Simulation summary

formula  symmetry  case  method  remark  result  experimental value
monoclinic ruthenium platinum palladium silicide Ru3PtPd2Si3  No. 6  -  MS0  -  DOS near E_F (about ±0.4 eV) 0.617 states/eV per atom  -
orthorhombic Cu2CdSnSe2Te2  No. 42  Zn_Cu, on 1 of 8 sublattice sites  optB88-vdW  -  DOS near E_F (about ±0.4 eV) 0.214 states/eV per atom  -
tetragonal Co4Pt4Ni intermetallic  No. 139  (100) facet, 7.9 Å slab  GAM  -  total magnetic moment per atom 1.18 μB/atom  -
tetragonal Ta8NiPt3 intermetallic  No. 89  -  DFT-r2SCAN  -  average volume per atom 17.1 A^3/atom  -
1T-VSe2  P-3m1  Bi substituting for Se, 1 in 18  MACE-MPA-0 (machine-learned potential)  doubtful: it includes the strain energy of another functional's geometry  substitution energy 1.48 eV  -
orthorhombic La2Zn4Ga3Sn intermetallic  No. 21  Zr_La, on 1 of 6 sublattice sites  r2SCAN+SOC  -  DOS near E_F (about ±0.4 eV) 0.258 states/eV per atom  -
tetragonal La2YNi intermetallic  No. 99  (110) facet, 4.9 Å slab  DFT-PBEsol  -  surface energy per unit area 0.81 J m-2  -
V7Ru  Im-3m  neutral V vacancy (next to 2 Ru and 6 V), 32-atom cell, Ru-rich  DFT-HSE06  doubtful: it includes the strain energy of another functional's geometry  E_form 2.72 eV  -
tetragonal lutetium iron germanide LuFe4Ge2  No. 136  -  HSE12  -  DOS near E_F (about ±0.4 eV) 0.388 states/eV per atom; DOS spin polarization near E_F -30.10 %; max. atomic spin moment m_s 2.962 μ_B  ordered moment 0.44 μB (for Fe, in the low-temperature orthorhombic phase, by neutron diffraction)
Ca4Pt8Al5GaSi2  C2  close pair  MS-B86bl  doubtful: it includes the strain energy of another functional's geometry  pair interaction energy (negative = attractive) 0.001 eV  -
orthorhombic thallium cadmium bromide TlCdBr3  No. 62  -  DFT-HSE06  -  theoretical bandgap 3.56 eV  -
hexagonal TaIrRh intermetallic  No. 194  -  DFT-PBEsol  -  DOS near E_F (about ±0.2 eV) 0.693 states/eV per atom; G_VRH 114.2 GPa; modulus of elasticity (Hill average) 304.1 GPa; elastic modulus C11 503.9 GPa; elastic modulus C12 266.7 GPa; elastic modulus C13 160.2 GPa  -
monoclinic Sn5Ge2Si5  No. 6  -  DFT-HSE06  doubtful  DOS near E_F (about ±0.4 eV) 0.050 states/eV per atom  -
orthorhombic niobium molybdenum titanium oxide NbMoTi2O8  No. 21  -  DFT-PBEsol  -  average volume per atom 12.0 A^3/atom  -
MgSnFeF6  C2  (100) surface, 5.3 Å film  r2SCAN+rVV10  -  total magnetic moment per atom 0.44 μB/atom  -
La5Sb3Br  P63/mcm  neutral Br-on-Sb antisite, 36-atom cell  DFT-r2SCAN  -  average displacement of first-nearest-neighbor atoms away from the defect site 0.046 angstrom; largest displacement magnitude among host-lattice atoms 0.123 angstrom  -
tetragonal hafnium tantalum silicide HfTa2Si2  No. 127  -  DFT-r2SCAN  -  DOS near E_F (about ±0.4 eV) 0.260 states/eV per atom; G_VRH 133.5 GPa; modulus of elasticity (Hill average) 327.8 GPa; elastic modulus C11 398.1 GPa; elastic modulus C12 91.26 GPa; elastic modulus C13 123.0 GPa  -
monoclinic chromium diarsenide(100) surface  No. 12  7.6 Å slab  DFT-PBEsol  -  DOS near E_F (about ±0.2 eV) 0.511 states/eV per atom; DOS spin polarization near E_F 0.08 %; max. atomic spin moment m_s 1.311 μ_B  -
tetragonal HfRhNiZn intermetallic  No. 119  Zr_Hf, on 1 of 8 sublattice sites  BLYP  -  DOS near E_F (about ±0.4 eV) 0.415 states/eV per atom  -
monoclinic AsSe2  No. 12  -  vdW-DF2  -  orientationally averaged effective hole mass (harmonic average) 0.391 m₀  -
orthorhombic calcium magnesium iron oxide CaMgFe6O10  No. 38  -  PET-OMat-S (machine-learned potential)  -  average volume per atom 10.7 A^3/atom  -
trigonal titanium tin niobium sulfide TiSn3NbS10  No. 156  V_Sn⁰ (site 1 of 3), pure-element reservoirs, 45-atom supercell  DFT-r2SCAN  doubtful: it includes the strain energy of another functional's geometry  E_form 6.41 eV  -
monoclinic magnesium tin oxide Mg2Sn3O8  No. 12  -  DFT-HSE06  -  E_form -2.00 eV per atom  -
tetragonal SrMg2Ag4 intermetallic  No. 139  (100) facet, 7.2 Å slab  PET-OMAD-S (machine-learned potential)  -  surface energy per unit area 0.97 J m-2  -